1. SbF3 in P63, at 4 GPa: r²SCAN+D3(BJ) calculated VBM–CBM gap 4.64 eV; vs observed: SbF3 (Ama2) at ambient pressure: optical gap = 4.3 eV (UV-vis-NIR absorption edge)
2. Mn13Fe3 in Amm2, +2.4% biaxial strain in the (100) plane: HSE12 calculated VBM–CBM gap 0.00 eV
3. HfZrTaSe6 in R3, #146: HSE12s calculated VBM–CBM gap 0.00 eV
4. Li2BaSiO4 in I-42m, #121, (100) in-plane biaxial strain of +2%, no out-of-plane cell relaxation: B3PW91 calculated VBM–CBM gap 6.52 eV